Calculated properties

Mg4Te3Se [#31] was studied in r2SCAN, where its bulk elastic modulus equals 40 GPa.
Within r²SCAN+U, Li2Mn3F8 [#2] is found to have a modulus of rigidity of 27 GPa and an elastic modulus of 71 GPa.
SnVO2 [#166] was studied in r2SCAN, where its formation energy from the elements equals -1.88 eV per atom.
Within r2SCAN, tetrataenite (FeNi) is found to have an atomic volume of 11.1 Å^3/atom. Measurements on it find a volume of 11.49 Å³/atom (diffraction).
Sr3ZnSb2O9 [#164] was studied in r2SCAN, where its magnetic moment equals 0.00 μB/atom.
Sr2Mn2O5 [Pbam] was studied in r2SCAN, where its mass per unit volume equals 5.40 g cm⁻³, its energy relative to competing phases equals -26 meV per atom and its E_coh per atom equals 5.32 eV per atom.